Compound & Space group & Case & Functional & Remark & Result & observed \\
\hline
gallium aluminum antimonide Ga$_3$Al$_2$Sb$_5$ & Imm2 & - & PET-OMat-S (machine-learned potential) & - & mean lattice thermal conductivity at 300 K 24.81 W/(m K); mean lattice thermal conductivity at 300 K with a single isotope of each element 25.19 W/(m K) & - \\
zinc-blende GaSb & F-43m & - & DFT-PBEsol & - & mean lattice thermal conductivity at 300 K 30.44 W/(m K); mean lattice thermal conductivity at 300 K with a single isotope of each element 31.25 W/(m K) & thermal conductivity = 0.33 W/(cm K) (zincblende) \\
Al$_2$BP$_3$ & P3m1 & at 6 GPa & PET-OMat-S (machine-learned potential) & - & mean lattice thermal conductivity at 300 K 37.05 W/(m K); lattice thermal conductivity across the c axis at 300 K 40.33 W/(m K); lattice thermal conductivity along the c axis at 300 K 30.49 W/(m K); mean lattice thermal conductivity at 300 K with a single isotope of each element 37.25 W/(m K) & - \\
tellurium trioxide (TeO$_3$) & R-3c & - & PET-OMAD-S (machine-learned potential) & - & mean lattice thermal conductivity at 300 K 43.61 W/(m K); lattice thermal conductivity across the c axis at 300 K 37.66 W/(m K); lattice thermal conductivity along the c axis at 300 K 55.50 W/(m K); mean lattice thermal conductivity at 300 K with a single isotope of each element 45.39 W/(m K) & - \\
half-Heusler AsIrZr & - & - & PET-OMat-S (machine-learned potential) & - & mean lattice thermal conductivity at 300 K 9.862 W/(m K); mean lattice thermal conductivity at 300 K with a single isotope of each element 10.06 W/(m K) & - \\
calcium magnesium antimonide CaMg$_2$Sb$_2$ & P-3m1 & +1% biaxial strain in the (0001) plane & PET-OMat-S (machine-learned potential) & - & mean lattice thermal conductivity at 300 K 3.942 W/(m K); lattice thermal conductivity across the c axis at 300 K 4.020 W/(m K); lattice thermal conductivity along the c axis at 300 K 3.786 W/(m K); mean lattice thermal conductivity at 300 K with a single isotope of each element 3.980 W/(m K) & unstrained CaMg2Sb2 (P-3m1): thermal conductivity = 4.55 W/(m K) (polycrystal, 295 K, laser flash) \\
tetragonal silicon disulfide & - & - & DFT-PBEsol & - & mean lattice thermal conductivity at 300 K 10.75 W/(m K); lattice thermal conductivity across the c axis at 300 K 9.691 W/(m K); lattice thermal conductivity along the c axis at 300 K 12.86 W/(m K); mean lattice thermal conductivity at 300 K with a single isotope of each element 10.91 W/(m K) & - \\
magnesium cadmium zinc sulfide MgCdZn$_2$S$_4$ & R3m & - & DFT-PBEsol & doubtful & mean lattice thermal conductivity at 300 K 8.273 W/(m K); lattice thermal conductivity along the c axis at 300 K 4.385 W/(m K); mean lattice thermal conductivity at 300 K with a single isotope of each element 8.635 W/(m K) & - \\
rutile-type zirconia & P4$_2$/mnm & - & DFT-r2SCAN & - & mean lattice thermal conductivity at 300 K 18.36 W/(m K); lattice thermal conductivity across the c axis at 300 K 16.57 W/(m K); lattice thermal conductivity along the c axis at 300 K 21.94 W/(m K); mean lattice thermal conductivity at 300 K with a single isotope of each element 18.63 W/(m K) & ZrO2 (cubic, Fm-3m): thermal conductivity = 2 W/(m K) (ceramic); ZrO2 (fluorite, Fm-3m): thermal conductivity = 2.1 W/(m K); ZrO2 (phase not stated): thermal conductivity = 2 W/(m K) (273 to 1473 K) \\
BGa$_3$N$_4$ & P-43m & - & DFT-r2SCAN & - & mean lattice thermal conductivity at 300 K 78.13 W/(m K); mean lattice thermal conductivity at 300 K with a single isotope of each element 87.32 W/(m K) & - \\
Cd$_4$OS$_3$ & P-43m & - & DFT-r2SCAN & - & mean lattice thermal conductivity at 300 K 7.114 W/(m K); mean lattice thermal conductivity at 300 K with a single isotope of each element 7.320 W/(m K) & - \\
Cd2SeS & P-4m2 & - & DFT-PBEsol & - & mean lattice thermal conductivity at 300 K 9.109 W/(m K); lattice thermal conductivity across the c axis at 300 K 9.272 W/(m K); lattice thermal conductivity along the c axis at 300 K 8.784 W/(m K); mean lattice thermal conductivity at 300 K with a single isotope of each element 9.385 W/(m K) & - \\